Computed values

Rb$_{2}$Si$_{4}$O$_{9}$ in P6$_{3}$/m by DFT (r2SCAN) → average volume per atom 12.5 A^3/atom
CuVO$_{3}$ in P$\bar{1}$ by r2SCAN+U → average volume per atom 12.3 A^3/atom
Zr$_{9}$C$_{8}$ in P$\bar{3}$1m by DFT (r2SCAN) → average volume per atom 13.9 A^3/atom
Ni$_{7}$Ga$_{16}$CrS$_{32}$ in C2/m by r2SCAN+rVV10 → average volume per atom 19.5 A^3/atom
Ni$_{27}$Cu$_{5}$Ge$_{31}$B$_{2}$ in Pm by DFT (r2SCAN) → average volume per atom 13.4 A^3/atom
Ag3PbRu4O12 in R3m by DFT (r2SCAN) → average volume per atom 13.0 A^3/atom
NaSr$_{15}$Ir$_{8}$Ta$_{8}$O$_{48}$ in P1 by DFT (r2SCAN) → average volume per atom 12.6 A^3/atom
Pr$_{2}$Os$_{2}$I in P6$_{3}$/mmc by r2SCAN+rVV10 → average volume per atom 27.9 A^3/atom
KSr$_{7}$V$_{4}$O$_{16}$TeI in Cm by DFT (r2SCAN) → average volume per atom 18.6 A^3/atom
Ag$_{4}$Hg$_{3}$Sn$_{2}$Se$_{9}$ in P1 by r2SCAN+rVV10 → average volume per atom 26.9 A^3/atom
LiIr$_{2}$O$_{4}$ spinel by DFT (r2SCAN) → average volume per atom 11.5 A^3/atom
Ba2GeO4 in Pna21 by hybrid DFT (HSE06) → average volume per atom 17.2 A^3/atom
Ca$_{5}$Mn$_{4}$FeO$_{10}$ in C2/m by r2SCAN+U → average volume per atom 12.2 A^3/atom
ZrPdSi in Pnma by DFT (r2SCAN) → average volume per atom 16.4 A^3/atom
LaYRu4Si4 in P4/nmm by DFT (r2SCAN) → average volume per atom 17.2 A^3/atom
VCoB$_{3}$ in Cmcm by DFT-PBEsol → average volume per atom 7.6 A^3/atom [measured: volume 7.95 Å³/atom (diffraction)]